LiYbS2 in R-3m by PBEsol (remark: 4f levels left out) -> calculated direct gap E_g,dir 3.009 eV
TaAs2 in C2/m, -3% uniaxial strain along [010] by PET-OMAD-S (machine-learned potential) -> average volume per atom 17.4 Å3/atom
W5TiN6 in P3m1 by PBEsol (remark: doubtful: two programs disagree under PBEsol) -> formation enthalpy -0.41 eV per atom
Ta7Pd6 in R-3m by EAM (force field) -> polycrystalline shear modulus in the Voigt-Reuss-Hill approximation 41.40 GPa, Hill Young's modulus E_H 115.9 GPa, second-order elastic constant C11 274.5 GPa, second-order elastic constant C12 166.6 GPa, second-order elastic constant C13 151.2 GPa, second-order elastic constant C33 256.6 GPa
ScBi3Sb2Se9 in P3m1 by PBE0 -> calculated direct gap E_g,dir 1.218 eV
Mn2MoN in R3m by PBEsol -> average volume per atom 10.4 Å3/atom
In4NAs3 in Pmm2 by PBEsol -> density of electronic states g(E) within roughly 0.2 eV on either side of the Fermi level 0.051 states/eV per atom
Mg4YSe5 in I4/mmm by r2SCAN -> formation enthalpy -1.52 eV per atom
Rb2LiNF6 in Fm-3m by LDA -> lowest optical phonon frequency at Γ (imaginary shown as negative) -270.8 cm^-1, average high-frequency dielectric constant 3.147, long-wavelength refractive index n_∞ averaged over polarisation directions 1.774, n_e − n_o 0.000
hexagonal SrNiO3 in P63/mmc by HSE06 -> calculated direct gap E_g,dir 3.324 eV
scheelite-type BaMoO4 in I41/a, +3% biaxial strain in the (001) plane, other dimensions held by PBEsol -> E_strain 12.06 meV/atom, average in-plane normal stress (+ tensile, − compressive) 3.792 GPa
CsK3S2 in I-42d by MACE-MPA-0 (machine-learned potential) -> bulk modulus B 16 GPa
Cs2CuMnI5Cl in Fmm2, spins up-up-down by HSEsol -> largest local spin magnetic moment μ_spin 4.185 Bohr magnetons, ΔE vs. the calculation with initially parallel spins 4.728 meV per Mn atom
wurtzite-stannite Cu2CdSiSe4 by r2SCAN -> average volume per atom 22.4 Å3/atom
B2SbAs in Cm, +3% uniaxial strain along [100] by HSE12s -> calculated band-gap energy 1.05 eV
Na2TlPSe4 in I-42m, on the lattice of Na2TlPS4 by PBEsol -> conduction-band effective mass 0.72 mₑ
Pb2CoNbO6 in Fm-3m by PBEsol -> average volume per atom 11.7 Å3/atom
RbCrS2 in C2/c, on the lattice of RbCrSe2 by r2SCANh -> largest local spin magnetic moment μ_spin 2.780 Bohr magnetons
Cu4Cd2HfSnS8 in Amm2 by HSE06 -> distance from Hf to its farthest first-shell neighbor 2.397 Å
Hf2SnS4Se2 in P3m1, +0.75% biaxial strain in the (0001) plane by r2SCAN+rVV10 -> E_strain 1.267 meV/atom, average in-plane normal stress (+ tensile, − compressive) 1.214 GPa
SrMoF6 in R-3m by PBEsol -> density of electronic states g(E) within roughly 0.2 eV on either side of the Fermi level 0.977 states/eV per atom, DOS spin polarization near E_F 100 %, largest local spin magnetic moment μ_spin 1.048 Bohr magnetons
LiHF2 in R-3m by LDA -> average volume per atom 7.9 Å3/atom
TaWNb2Si4P4 in I4mm by rev-vdW-DF2 (remark: doubtful: it includes the strain energy of another functional's geometry) -> formation enthalpy -0.56 eV per atom
Ag2HgSiSSe3 in Cm by r2SCAN -> conduction-band effective mass 0.15 mₑ
KO in P63/mmc by PBEsol -> average volume per atom 17.7 Å3/atom; vs measured: KO (Cmce): volume 19.10 Å³/atom (diffraction)
Fe3Co3Pt2 in Pmm2 by PBEsol -> density of electronic states g(E) within roughly 0.2 eV on either side of the Fermi level 0.973 states/eV per atom, DOS spin polarization near E_F -59.23 %, largest local spin magnetic moment μ_spin 2.804 Bohr magnetons
delta-WN by PBEsol -> density of electronic states g(E) within roughly 0.2 eV on either side of the Fermi level 0.503 states/eV per atom, average Fermi velocity 7.236 10⁵ m/s, polycrystalline shear modulus in the Voigt-Reuss-Hill approximation 185.9 GPa, Hill Young's modulus E_H 484.2 GPa, total-energy difference E − E_Pnma 112.5 meV/atom, polycrystalline Poisson's ratio ν (Hill average) 0.302; vs measured: WN (phase not stated): Young's modulus 390 GPa (single crystal)
Ta3W13 in Amm2, at 5 GPa by PBEsol -> average volume per atom 15.8 Å3/atom
BaRu2SiP in I4mm by HSE06 -> average volume per atom 19.8 Å3/atom
CaGe2S3 in P-3m1 by PBEsol -> bulk modulus B 68 GPa
In5GaSe6 in Cm, +2% biaxial strain in the (001) plane by rev-vdW-DF2 -> average volume per atom 29.7 Å3/atom
Cu2NiO2 in C2/c, spins up-down-up-down by r2SCANh (remark: doubtful) -> calculated band-gap energy 1.49 eV